DFT results

1. Th2S3 (Pnma): r2SCANh enthalpy of formation -2.3 eV per atom; vs lab value: formation enthalpy -259 kcal/mol (298 K)
2. lanthanum tritelluride (LaTe3) (#63): vdW-DF3-opt2 enthalpy of formation -1.1 eV per atom
3. CdCs2Ge3Se8 (#19): B3LYP (remark: it relaxed far from the starting structure) enthalpy of formation -0.7 eV per atom
4. Mn3Sn (#194): r2SCAN, corrected for spin-orbit coupling enthalpy of formation 0.0 eV per atom
5. CsCl-type RhSc: r2SCAN+D3 enthalpy of formation -1.1 eV per atom; vs lab value: formation enthalpy -189 kJ/mol
6. TmPt2 (Fd-3m): PET-OMat (a learned potential that was trained on PBE), at its own relaxed structure and not DFT's enthalpy of formation -1.1 eV per atom
7. β-cadmium tellurite: rev-vdW-DF2 enthalpy of formation -1.2 eV per atom; vs lab value: CdTeO3 (amorphous): formation enthalpy -1.28 eV/atom
8. monoclinic silver orthovanadate: r2SCANh enthalpy of formation -1.3 eV per atom
9. calcite-type gallium orthoborate (#167): r2SCAN+D3 enthalpy of formation -2.4 eV per atom
10. half-Heusler MnNiSb: r2SCANh enthalpy of formation -0.4 eV per atom
11. A15 triniobium germanide: r2SCAN meta-GGA enthalpy of formation -0.3 eV per atom
12. orthorhombic barium diiodide (#62): HSE06 hybrid DFT enthalpy of formation -2.0 eV per atom; vs lab value: formation enthalpy -602 kJ/mol (298 K)
13. Ag3PO4 (P-43n): r2SCAN meta-GGA enthalpy of formation -1.2 eV per atom; vs lab value: formation enthalpy -1005 kJ/mol (298 K)
14. chalcopyrite silver aluminum disulfide: BEEF-vdW enthalpy of formation -0.8 eV per atom
15. AlRe2 (#139): DFT (PBE) enthalpy of formation -0.2 eV per atom
16. PtAs2 (Pa-3): r2SCAN-L enthalpy of formation -0.5 eV per atom; vs lab value: formation enthalpy -175.7 kJ/mol (powder, 298 K, torsion effusion decomposition pressures)
17. iridium(IV) sulfide (IrS2) (#62): optB88-vdW enthalpy of formation -0.5 eV per atom; vs lab value: formation enthalpy -138 kJ/mol
18. L21 GeMnRu2: BLYP enthalpy of formation -0.1 eV per atom
19. MgO5Te2 (#60): r2SCANh enthalpy of formation -1.6 eV per atom
20. AgBiP2Se6 (#148): revPBE (remark: it relaxed far from the starting structure) enthalpy of formation -0.2 eV per atom
21. rock-salt KBr (Fm-3m): HSE06 hybrid DFT enthalpy of formation -1.9 eV per atom; vs lab value: formation enthalpy -94.12 kcal/mol (NaCl type, 298 K)
22. Hg3AsS4Br (P63mc): rVV10 enthalpy of formation -0.2 eV per atom
23. AlB2-type zirconium boride: vdW-DF-cx enthalpy of formation -1.1 eV per atom; vs lab value: formation enthalpy -322.6 kJ/mol (single crystal, 298.15 K, recommended value)
24. bismuth copper selenium oxide (BiCuOSe) (#129): vdW-DF-cx enthalpy of formation -0.7 eV per atom
25. dirubidium carbonate (Rb2CO3) (#14): vdW-DF3-opt2 enthalpy of formation -1.9 eV per atom; vs lab value: formation enthalpy -1136 kJ/mol (298 K)
26. Ga2GeNa2S6 (#43): PBE0 enthalpy of formation -0.9 eV per atom
27. B3Ca5FO9 (#8): DFT (PBEsol) enthalpy of formation -3.1 eV per atom
28. arsenic(III) iodide (AsI3) (#148): r2SCAN meta-GGA enthalpy of formation -0.2 eV per atom; vs lab value: formation enthalpy -14 kcal/mol
29. monazite cerium orthophosphate: revPBE enthalpy of formation -2.8 eV per atom; vs lab value: formation enthalpy -464.6 kcal/mol (monazite)
30. half-Heusler titanium nickel stannide: rVV10 enthalpy of formation -0.5 eV per atom
31. strontium lithium aluminum nitride (LiSrAl3N4) (#2): r2SCAN+D4 enthalpy of formation -1.4 eV per atom
32. pyrite-type ruthenium disulphide (#205): PBE0 enthalpy of formation -0.8 eV per atom; vs lab value: formation enthalpy -206 kJ/mol